Calculated properties

With r²SCAN+rVV10, we obtain for ScBe3As3 (space group R-3) an elongation of the Wulff shape of 1, an equilibrium crystal shape (ECS) flatness of 1, a Wulff area fraction of the main facet family of 61 %, a weighted surface energy γ̄ (Wulff shape) of 0.768 J/m2, a formation energy of a 5 nm nanoparticle of -0.503 eV atom⁻¹ and a degree of sphericity of the equilibrium crystal habit of 0.89.
Calculations on InGeTe3 (space group P-31m) (atoms: as cut) with G0W0@r²SCAN yield a calculated G₀W₀ gap of 1.15 eV.
Calculations on PbAc2I2 (space group R-3m) with r²SCAN+rVV10 yield a theoretical density of 6.86 g/cc, an energy relative to competing phases of -15 meV atom⁻¹ and a cohesive energy Ec of 4.10 eV atom⁻¹.
Calculations on interstitial Se in Nb3C (space group Pmmn) with r2SCAN meta-GGA (remark: with one C atom pushed out of its site) yield a partial atomic volume of a single added Se atom of 22.2 Å^3.
Calculations on a (10-10) slab of YPt5 (space group P6/mmm) with r2SCAN meta-GGA yield an E_surf of 1.6 J/m2.
With r2SCAN meta-GGA, we obtain for a (111) slab of cubic potassium aluminate an ionisation energy of 3.6 eV.
With r2SCAN meta-GGA, we obtain for a (1-11) slab of La4Bi2O9 (space group P1) an E_surf of 0.5 J/m2.
Calculations on In31ZrTe16S32 (space group Cm) with r²SCAN+rVV10 yield a theoretical density of 4.50 g/cc, an energy relative to competing phases of 66 meV atom⁻¹ and a cohesive energy Ec of 3.46 eV atom⁻¹.
Calculations on Mg2AuAlS4 (space group I-42m) with derived from HSE06, and from the study of self-trapping (r²SCAN, with the carrier's self-interaction removed), with any spin-orbit correction yield a calculated conduction band minimum relative to the small hole polaron level, with any spin-orbit correction to Eg of 2.02 eV.
With r2SCAN meta-GGA, we obtain for LaCo2GeN (space group Cmcm) a calculated bandgap of 0.0 eV.
Calculations on a substitutional boron impurity at the germanium site in Sn3GeO5 (space group P2_1) with r²SCAN, against HSE06's band edges yield a depth of the donor charge transition level from the CBM of 2.16 eV, an acceptor ionisation energy (EA − EV) of 0.35 eV and a deepest defect transition level, from the nearer of the VBM and CBM of 0.35 eV.
Calculations on a (10-11) slab of GdAgGe (space group P-62m) with r2SCAN meta-GGA yield an E_surf of 1.3 J/m2.
Calculations on the (110) surface of Co4Rh (space group I4/m) with r2SCAN meta-GGA yield an E_surf of 2.6 J/m2.
Calculations on Hf2ZrN (space group Cmmm) with r2SCAN meta-GGA yield a surface energy γ of the lowest-energy face in its most stable termination at the nitrogen-rich limit of 1.90 J/m2 and a WF of the most easily formed facet in its most stable termination at the nitrogen-rich chemical potential limit of 4.10 eV.
Experiment gives Y2Ti2O7 (Fd-3m) a density of 5.03 g/cm³ (pyrochlore, directly measured density). Calculations on pyrochlore yttrium dititanate (space group Fd-3m) with HSEsol yield a calculated Eg^dir of 4.57 eV, a calculated band gap with SOC of 4.56 eV, a theoretical density of 5.13 g/cc and an energy relative to competing phases of 5 meV atom⁻¹.
With the study of a defect (r²SCAN, against HSE06's band edges, with one trapped carrier's self-interaction removed), we obtain for the magnesium interstitial in monoclinic Y2MoO6 a defect formation energy (DFE) with EF at the center of the band gap, under defect-favoring growth conditions of 0.98 eV and a formation energy of the interstitial with the Fermi level at midgap, referenced to the pure element of -2.34 eV.
Calculations on schafarzikite-type NiSb2O4 with r²SCAN+U yield a shear modulus G of 22 GPa and a Young's modulus E of 59 GPa.
Calculations on Mg2Pd5Pt4 (space group P-1) with r2SCAN meta-GGA yield a V/N of 15 Å³/atom.
Calculations on a (001) slab of Cu2ZnSiSeS3 (space group Cm) with HSE06, as a correction to r²SCAN+rVV10 yield an ionization energy of the lowest-energy surface (HSE06) of 5.27 eV and an electron affinity χ calculated with HSE06 of 2.95 eV.
Calculations on a (410) slab of YPd4Si2 (space group Pnma) with RPBE yield a DFT-RPBE adsorption energy E_ads of N of -0.24 eV.
With r²SCAN+rVV10, we obtain for Sr8As5Br (space group I-4) a calculated Eg^dir of 1.67 eV.
Calculations on SrAlGeH (space group P3m1) with r2SCAN meta-GGA yield a theoretical density of 4.02 g/cc, an energy relative to competing phases of -60 meV atom⁻¹ and a cohesive energy Ec of 3.51 eV atom⁻¹.
When Sr2GaSbO6 (I4/m) is measured, the band gap is 3.83 eV (B-site ordered tetragonal double perovskite, powder, 300 K, diffuse reflectance). With HSE06 hybrid DFT, we obtain for Sr2GaSbO6 (space group I4/m) a calculated Eg^dir of 3.24 eV and a calculated band gap with SOC of 3.23 eV.
With the study of a defect (r²SCAN, against HSE06's band edges), we obtain for the carbon interstitial in zincblende indium phosphide (space group F-43m) a defect formation energy (DFE) with EF at the center of the band gap, under defect-favoring growth conditions of 4.84 eV and a formation energy of the interstitial with the Fermi level at midgap, referenced to the pure element of 4.84 eV.
With r²SCAN, against HSE06's band edges, we obtain for the copper interstitial in GeSiO4 (space group P3_121) a depth of the donor charge transition level from the CBM of 1.74 eV, an acceptor ionisation energy (EA − EV) of 4.77 eV and a deepest defect transition level, from the nearer of the VBM and CBM of 1.74 eV.
With r²SCAN+rVV10, we obtain for Au3In20CrSe32 (space group Fmm2) a ΔEf of -0.6 eV atom⁻¹.
Calculations on YSc3O6 (space group Ia-3) with derived from a search for surface states (r²SCAN) yield a surface-to-bulk band gap ratio (semilocal DFT) of 91 %.
With r2SCAN meta-GGA, we obtain for Tl2HfF6 (space group P-3m1) a V/N of 17 Å³/atom.
With HSE06 hybrid DFT, we obtain for Ni2Te4I (space group C2/m) a calculated bandgap of 0.0 eV.
With r²SCAN+U, we obtain for Sr2MnTiO5 (space group Ima2) a bulk modulus of 120 GPa.
With r2SCAN meta-GGA, we obtain for Zn4Sn3RuP16O48 (space group P1) a bulk modulus of 43 GPa.
Calculations on SrNi10As6 (space group Pnma) with r2SCAN meta-GGA yield a V/N of 14 Å³/atom.